HfGeSi$_{2}$O$_{8}$ [Pm] / LAK / calculated smallest direct gap 2.807 eV
FeOCl-type titanium nitride bromide, -1.5% [001] uniaxial strain / PBE+D3(BJ) / longest distance from N to its first shell of neighbours 2.006 Å / mean transverse strain 0.090 %
α-tin monoxide, +2.4% (001) biaxial strain / r²SCAN+D3(BJ) / volume 17.7 Å³/atom; vs observed: unstrained SnO (P4/nmm): volume = 18.13 Å³/atom (296 K, diffraction)
ordered Sn$_{0.5}$Ge$_{0.5}$Te [R-3m] / DFT (r2SCAN) / calculated band gap 0.29 eV
MgBi$_{2}$TiO$_{6}$ [R3], +1.6% (0001) biaxial strain / DFT (LDA) / volume 12.3 Å³/atom
CdZnSeTe [P3m1] / PBE+D3(BJ) / hole mass (harmonic mean over directions) 0.195 m_e
Sb$_{2}$Se$_{2}$Te [R3m] / DFT (LDA) (remark: without LO-TO splitting) / highest zone-center phonon frequency 194 cm-1
aluminium sulfide (Al$_{2}$S$_{3}$) [C2/m] / CHGNet 0.3.0+D3(BJ) (machine-learned potential) / volume 18.3 Å³/atom
WVO4 [Cmmm], +0.5% biaxial strain in the (010) plane / MACE-MPA-0 (machine-learned potential) (remark: doubtful: it relaxed to a cell whose proportions differ from the given one's by over 8%) / volume 11.6 Å³/atom
ordered ZnS$_{0.5}$Se$_{0.5}$ [R3m] / r²SCAN+rVV10 / calculated smallest direct gap 2.064 eV
PtSO [R3m], lattice fixed to that of NiSO / PBE+D3(BJ) (remark: without LO-TO splitting) / highest zone-center phonon frequency 514 cm-1
YPd$_{3}$Ge [P4mm] / DFT (r2SCAN) / formation energy -0.79 eV/atom
ordered Hf$_{0.75}$Ti$_{0.25}$O$_{2}$ [P2/m], pressurized to 3 GPa / LAK / volume 12.0 Å³/atom
LiAgF$_{2}$ [R-3m], -3% [1-100] uniaxial strain / DFT-PBE / hole mass (harmonic mean over directions) 1.134 m_e / energy relative to the unstrained cell 2.303 meV/atom / uniaxial stress, positive in tension -1.981 GPa
Eu$_{2}$Fe$_{15}$Al$_{2}$C$_{3}$ [R-3m] / PBE+U / calculated gap between filled and empty bands at the mesh's k-points, which can be wider than the band gap (0 if under 0.1 eV) 0.00 eV
RuCuAl$_{2}$ [Cmmm] / DFT (LDA) / volume 15.3 Å³/atom
Ga$_{3}$PAs$_{2}$ [Imm2] / DFT (r2SCAN) / calculated smallest direct gap 1.378 eV
2H-silver indium oxide, -1% (0001) biaxial strain / DFT (r2SCAN) / calculated smallest direct gap 1.352 eV; vs observed: unstrained AgInO2 (3-layer polytype, R-3m): smallest direct gap = 3.0 eV (powder, diffuse reflectance)
rocksalt molybdenum monocarbide / CHGNet 0.3.0 (machine-learned potential) / longitudinal speed of sound in a polycrystal 6.256 km/s / transverse speed of sound in a polycrystal 1.266 km/s / elastic Debye temperature 196.8 K; vs observed: MoC (phase not stated): Debye temperature = 620 K
CoPd [P-6m2], +0.75% uniaxial strain along [0001] / EAM (force field) (remark: without LO-TO splitting) / highest zone-center phonon frequency 256 cm-1
HfZr$_{2}$Ti$_{2}$N$_{5}$ [R3m], +1.6% (0001) biaxial strain / PET-OMAD-S (machine-learned potential) / volume 10.9 Å³/atom
AuTlAsCl [P3m1], pressurized to 2 GPa / rev-vdW-DF2 (remark: doubtful) / mean Fermi velocity 3.187 10⁵ m/s
Hf4AlGa [P4/nbm] / PET-MAD-S 1.6 (machine-learned potential) / shear modulus (Hill average) 57.31 GPa / Young's modulus (Hill average) 142.3 GPa / highest zone-centre vibration of the computed cell 335.3 cm⁻¹ / energy relative to the I422 order 1.595 meV/atom
ordered AlP$_{0.2}$As$_{0.8}$ [R3m], -0.5% (0001) biaxial strain / revTPSS / mean electron effective mass 0.31 m_e
TiW$_{3}$N$_{2}$ [Imm2] / BLYP / density of states within about 0.2 eV of the Fermi level 0.363 states/eV per atom
ScAlN2 [P4/mmm] / DFT-PBEsol (remark: without LO-TO splitting) / highest zone-center phonon frequency 630 cm-1
KBiCl$_{4}$, two-dimensional structure / DFT-PBE / electron affinity 4.66 eV
HfNbZr$_{2}$S$_{8}$ [C222] / DFT-PBEsol (remark: doubtful) / density of states within about 0.4 eV of the Fermi level 0.322 states/eV per atom
MgPb [P-6m2] / DFT-PBEsol / density 7.440 g/cm³ / mean distance to the nearest neighbour 3.231 Å / lattice constant a 3.414 Å / lattice constant c 5.120 Å / mean distance from the Mg site to its 12 nearest neighbours 3.322 Å
cadmium sulphide (CdS) [P6$_{3}$mc], -0.5% (10-10) biaxial strain / DFT-PBE / volume 26.0 Å³/atom; vs observed: unstrained CdS (F-43m): volume = 24.81 Å³/atom (diffraction)
SnSi$_{5}$C$_{6}$ [Pm], +1.5% (001) biaxial strain / DFT-PBEsol / longest distance from C to its first shell of neighbours 2.140 Å
WMoS$_{2}$Se$_{2}$ [P-6m2] / GFN1-xTB (tight binding) (remark: doubtful: it relaxed to a cell whose proportions differ from the given one's by over 8%) / calculated band gap 1.35 eV; vs observed: WMoS2Se2 (alloy, P63/mmc): optical gap = 1.74 eV (nanostructure, UV-Vis absorbance)